Computed values

Cd3S2Se (P3m1) by HSE06 → computed largest gap near EF 1.626 eV, computed E_gap (HOMO-LUMO) 1.626 eV
α-cristobalite silicon dioxide (P4_12_12) by HSE06@PBE → computed largest gap near EF 7.266 eV, computed E_gap (HOMO-LUMO) 7.266 eV [observed: SiO2 (phase not stated): band gap 9.0 eV (300 K)]
Na14Mn2O9 (P-3), As_O center (site 3 of 3), substituted fraction x = 1/9 by AM05+U → computed largest gap near EF 0.340 eV, computed E_gap (HOMO-LUMO) 0.000 eV
antimony sulfide iodide (Pnma), Te_I center, substituted fraction x = 1/8 by r²SCAN → computed largest gap near EF 1.041 eV, computed E_gap (HOMO-LUMO) 0.269 eV [observed: undoped SbSI (Pnma): band gap 1.88 eV]
Ge5SiN8 (I-4) by r²SCAN → computed largest gap near EF 2.739 eV, computed E_gap (HOMO-LUMO) 2.739 eV
O3-type sodium chromium disulfide, neutral v_S center, 28-site supercell by r²SCAN → computed largest gap near EF 0.647 eV, computed E_gap (HOMO-LUMO) 0.241 eV
Al2PSb (P3m1), neutral Al_i center, 36-site supercell by rev-vdW-DF2 → computed largest gap near EF 0.317 eV, computed E_gap (HOMO-LUMO) 0.000 eV
CaMg3O8 (R-3) by PBE0@PBE → computed largest gap near EF 6.489 eV, computed E_gap (HOMO-LUMO) 6.489 eV
4H-germanium carbide (P6_3mc), Al_Ge center (site 2 of 2), 1-in-16 doping, with -2% equibiaxial strain parallel to (0001) by PBEsol → computed largest gap near EF 1.759 eV, computed E_gap (HOMO-LUMO) 0.000 eV
Li2TaNbO6 (R-3), neutral Ta_Nb center, 40-site supercell by PBE → computed largest gap near EF 2.819 eV, computed E_gap (HOMO-LUMO) 2.819 eV
GeBiSbTe4 (C2/m), neutral O_i center, 42-site supercell by HSE06@PBE → computed largest gap near EF 0.755 eV, computed E_gap (HOMO-LUMO) 0.755 eV [observed: undoped GeBiSbTe4 (trigonal, R-3m): band gap 0.2 eV]
silver orthovanadate (P-1), Cl_O center (3-fold site), substituted fraction x = 1/16 by optB88-vdW → computed largest gap near EF 0.689 eV, computed E_gap (HOMO-LUMO) 0.000 eV